Simulation summary

Hf9 N24 Ta7 (R3); r²SCAN; theoretical band gap: 0.0 eV
Sc4Zr2Nb4GeC8 (P2/m); r²SCAN; theoretical band gap: 0.0 eV
C1 Cl2 Hf1 N2 (Cmmm); r²SCAN; theoretical band gap: 2.1 eV
V3WRe3Os2Al (I4/mmm); r²SCAN; theoretical band gap: 0.0 eV
B6 Er1 Ho1 Re1 (Pbam); r2SCAN+rVV10 (remark: 4f levels left out); theoretical band gap: 0.0 eV
Bi1 Mg1 O6 V1 Zn1 (Ama2); HSEsol; theoretical band gap: 4.5 eV
Al4 Ga1 O16 Sc5 Zn1 (P2/m); HSE06; theoretical band gap: 4.7 eV
Ca1 Hg1 Mo2 O8 (I4̄); an optimally tuned hybrid with spin-orbit coupling; theoretical band gap: 3.6 eV
Be1 Cu5 Ge2 Hg2 Te10 (I4̄2m); r²SCAN; theoretical band gap: 0.0 eV
Cu9 Na1 (P4/nmm); r2SCAN+rVV10; theoretical band gap: 0.0 eV
H10 Mg1 Rb2 Si2 Zn2 (P1̄); DD-RSH-CAM with spin-orbit coupling; theoretical band gap: 4.2 eV
Ga15Al16Ge2As31 (R3m); r2SCANh; theoretical band gap: 0.8 eV
Tl4TiO4 (I-4); r2SCAN+rVV10; theoretical band gap: 2.0 eV
Tl4TiS4 (P-43m); DD-r2SCANH with spin-orbit coupling; theoretical band gap: 2.1 eV
Mn3 Si5 (P4̄n2); HSE06; theoretical band gap: 0.0 eV
Al5 As3 S3 (I2₁2₁2₁); HSE06; theoretical band gap: 2.6 eV
Li2ZnZr2N4 (Pm); HSE06; theoretical band gap: 2.6 eV
Rb2Cu2ZrTe4 (C222); HSE06; theoretical band gap: 1.8 eV
Pt3 Rh4 Se13 (P1); r2SCAN+rVV10; theoretical band gap: 0.0 eV
Ga1 Rb1 Se3 (C2/m); HSE06; theoretical band gap: 2.2 eV
C1 N3 Ta4 (C2); r²SCAN; theoretical band gap: 0.0 eV
Ce1 La1 Lu1 N5 P1 (Fmmm); HSE06; theoretical band gap: 1.8 eV
N13 Sc14 Sn3 (R3̄m); r2SCAN+rVV10; theoretical band gap: 0.0 eV
LaBiOS2 (Pmn21); HSE06; theoretical band gap: 1.3 eV; vs lab value: LaBiOS2 (P4/nmm): optical gap 1.0 eV (from a Tauc plot that assumes a direct transition, at an unstated temperature, by diffuse reflectance, on a powder)
SrCu7W8O32 (C2); r2SCAN+U; theoretical band gap: 1.5 eV
Lu2 S3 (Pnma); HSE06; theoretical band gap: 1.4 eV; vs lab value: Lu2 S3 (R-3c): band gap 3.2 eV
Au1 F7 Zn1 (Imma); HSE06; theoretical band gap: 3.2 eV
C (Fd3̄m); r2SCAN+rVV10; theoretical band gap: 4.3 eV; vs lab value: band gap 5.47 eV (diamond, 300 K)
BaCaAlTaO6 (F-43m); G0W0 with spin-orbit coupling; theoretical band gap: 5.7 eV
Ba2 H2 O2 Pt1 S2 (C2/m); r²SCAN; theoretical band gap: 1.6 eV
Mo3 Nb2 O14 (C2); HSE06; theoretical band gap: 4.0 eV
Ca1 Mg1 Nb1 O6 Y1 (P2₁); r²SCAN; theoretical band gap: 4.3 eV